With LDA, we obtain for B20-type manganese monogermanide a volume of 12.1 Å³ per atom.

With GFN1-xTB (tight binding), we obtain for Si₈Ge₇C in Pm, monoclinic a volume of 21.6 Å³ per atom.

Calculations on ordered Sn₀.₅Si₄.₅C in P3, trigonal with PBE yield a volume of 17.4 Å³ per atom.

Calculations on WTeSe in C2/m, monoclinic with rev-vdW-DF2 yield a volume of 24.0 Å³ per atom.

Calculations on LaPd₂Ge₂ in I4/mmm, tetragonal with r2SCAN yield a volume of 19.5 Å³ per atom.

Calculations on LiGaSSe in P3m1, trigonal with MACE-MPA-0 (machine-learned potential) yield a volume of 18.1 Å³ per atom.

With PET-OMAD-S (machine-learned potential), we obtain for Al₂InGaN₄ in Cm, monoclinic a volume of 11.9 Å³ per atom.

With LDA, we obtain for calcium manganese oxide (CaMnO₃) in Pnma, orthorhombic (remark: not the ground state) a volume of 9.9 Å³ per atom.

Calculations on A15 triniobium germanide in Pm-3n, cubic with r2SCAN yield a volume of 17.0 Å³ per atom. Experiment gives Nb3Ge (Pm-3n) a volume of 17.25 Å³/atom (diffraction).

Calculations on Sc6Al3InN10 in Pm with PBEsol yield a volume of 10.5 Å³ per atom.

Calculations on ordered Mg₀.₇₅Zn₀.₂₅Se in Pm-3m, cubic with PET-OMat-S (machine-learned potential) yield a volume of 20.6 Å³ per atom.

With SevenNet-0+D3(BJ) (machine-learned potential), we obtain for ordered In₀.₇₅Ga₀.₂₅Se in Pm, monoclinic a volume of 28.4 Å³ per atom.

With LDA, we obtain for ZrCo6Ge6 in P6/mmm a volume of 12.4 Å³ per atom. Measurements on it find a volume of 13.32 Å³/atom (diffraction).

With SevenNet-0 (machine-learned potential), we obtain for Ga4AlP2N3 in Cm a volume of 15.2 Å³ per atom.

Calculations on TlYS₂ in R-3m, rhombohedral with SevenNet-0 (machine-learned potential) yield a volume of 26.7 Å³ per atom.

Calculations on Si3GeO8 in P3m1 with rigid-ion Morse (force field) yield a volume of 17.9 Å³ per atom.